## delafossite AgInO₂, under uniaxial strain of -1.2% in the [11̄00] direction
hybrid DFT (HSE06) results
lattice parameter a: 3.269 Å
unit cell dimension c: 18.93 Å
calculated density: 7.184 g/cm³
average nearest-neighbor distance: 2.104 Å
minimum first-shell coordination distance d_min of In: 2.167 Å
longest center-to-vertex distance in the In coordination polyhedron: 2.182 Å
observed: unstrained AgInO2 (3-layer polytype, R-3m): a = 3.276, c = 18.875 Å (powder X-ray diffraction)

## orthorhombic ZnGeN₂ (Pna2₁), biaxially strained by +0.75% in the (001) plane
MACE-MPA-0 (machine-learned potential) results
average volume per atom: 12 Å3/atom
observed: unstrained ZnGeN2 (Pna21): volume 11.40 Å³/atom (diffraction)